Formula & Space group & Case & Theory & Remark & Result & experimental value \\
\hline
orthorhombic CsGaOS & No. 25 & - & PBE & doubtful: it includes the strain energy of another functional's geometry & formation enthalpy -1.1 eV per atom & - \\
monoclinic GaAlBP3 & No. 8 & - & LDA & - & atomic volume 16 Å³/atom & - \\
tetragonal Pb2TiSnO6 & No. 107 & - & SevenNet-l3i5 (machine-learned potential) & - & formation enthalpy -1.8 eV per atom & - \\
rhombohedral BaTiO3 & - & +3% (0001) biaxial strain, out-of-plane dimension fixed & GW (G₀W₀@LDA) & - & calculated VBM–CBM gap 4.6 eV & BaTiO3 (perovskite): band gap = 3.2 eV (approximate, undoped) \\
ZrHfS2Se2 & - & two-dimensional (2D) nanosheet & HSE06@PBE & - & valence band maximum below the vacuum level 6.4 eV & - \\
tetragonal Ba2LaAg3O6 & No. 123 & - & SevenNet-l3i5 (machine-learned potential) & - & lowest q = 0 optical phonon frequency ν_opt (minus sign if imaginary) -100.7 cm-1 & - \\
rock-salt LaAs & Fm-3m & +1% uniaxial strain along [110] & optB88-vdW & doubtful & DOS near EF (about ±0.2 eV) 0.102 states/eV per atom & - \\
hexagonal WMoTe4 & No. 187 & - & rVV10 & - & lowest q = 0 optical phonon frequency ν_opt (minus sign if imaginary) 21.95 cm-1 & - \\
T2-phase NaNbO3 & - & - & GW (G₀W₀@PBE) & - & calculated VBM–CBM gap 2.8 eV & NaNbO3 (Pbcm): optical gap = 3.5 eV (at an unstated temperature, by electron energy-loss spectroscopy, on a polycrystal) \\
rock-salt KCl & No. 225 & - & HSE06@PBE & - & calculated minimum direct band gap 6.327 eV & band gap = 8.4 eV (direct) \\
alpha-Si3N4 & - & - & PET-MAD-S 1.6 (machine-learned potential) & - & atomic volume 10 Å³/atom & volume = 10.49 Å³/atom (diffraction) \\
tetragonal MnGa2Se4 & No. 121 & - & PET-OMat-S (machine-learned potential) & not the ground state & formation enthalpy -0.6 eV per atom & - \\
Sr2NiWO6 & I4/m & - & PET-OMat-S (machine-learned potential) & not the ground state & atomic volume 13 Å³/atom & volume = 12.22 Å³/atom (diffraction) \\
CoZn2O3 & Cm & - & PBE & - & DOS near EF (about ±0.4 eV) 0.180 states/eV per atom; largest single-site spin moment (m_max) 2.245 Bohr magnetons & - \\
LiBaBi & P-62m & +1% uniaxial strain along [0001] & SevenNet-0 (machine-learned potential) & - & lowest q = 0 optical phonon frequency ν_opt (minus sign if imaginary) 15.20 cm-1 & - \\
trigonal Ba3O2Se & No. 164 & - & PBEsol & - & electron effective mass 0.44 mₑ & - \\
cubic Ba2BiTaO6 & - & [111] axis strained uniaxially by +1% & PET-MAD-S 1.6 (machine-learned potential) & - & strain energy 0.528 meV/atom; applied uniaxial stress (σ > 0 for tension) 1.064 GPa & - \\
SiO2 & P6222 & -1% biaxial strain in the (10-10) plane & SCAN & - & atomic volume 13 Å³/atom & unstrained SiO2 (P6222): volume = 13.23 Å³/atom (diffraction) \\
L12 Pd3Pt & No. 221 & - & PBE & - & calculated density 13.94 g/cm^3; mean nearest-neighbour distance 2.788 Å; lattice parameter along the a axis 3.943 Å; ⟨d⟩ from the Pd site to its 12 NNs 2.788 Å & - \\
α-NaAlO2 & R-3m & - & PBEsol & - & elastic stiffness constant C33 252.4 GPa; elastic stiffness constant C44 72.23 GPa; ν (Hill average) 0.205; longitudinal sound velocity vl (polycrystalline) 8.667 km/s; vt (polycrystal) 5.281 km/s; elastic Debye temperature θD 818.6 K & - \\
rhombohedral NaInPI & No. 160 & - & HSE06@PBE & - & calculated VBM–CBM gap 1.4 eV & - \\
tetragonal AuAg9InSn & No. 99 & - & PBE & - & atomic volume 19 Å³/atom & - \\
2H-WSe2 & - & under an applied pressure of 6 GPa & GFN1-xTB (tight binding) & - & atomic volume 17 Å³/atom & WSe2 (P63/mmc) at ambient pressure: volume = 20.15 Å³/atom (diffraction) \\
Mg2Zn3O5 & Imm2 & +1% biaxial strain in the (001) plane & r2SCAN & - & electron effective mass 0.28 mₑ & - \\